Calculated properties

AgBiF4 in I41/amd / CAM-B3LYP / lowest optical phonon frequency at Γ (imaginary shown as negative) -29.62 cm⁻¹
α-quartz SiO2 in P3221, at 4 GPa / r2SCAN meta-GGA / average volume per atom 11.6 Å³ per atom [experiment: SiO2 (P3121) at ambient pressure: volume = 12.58 Å³/atom (diffraction)]
trigonal Al3 Bi4 In1 in P3m1, no. 156, on the lattice of InAl3Sb4 / rev-vdW-DF2 / lowest optical phonon frequency at Γ (imaginary shown as negative) 14.76 cm⁻¹
tetragonal Be1 Cu2 Sn1 Te4 in I$\bar{4}$, no. 82 / rSCAN (remark: doubtful: it includes the strain energy of another functional's geometry) / E$_{f}$ -0.25 eV atom⁻¹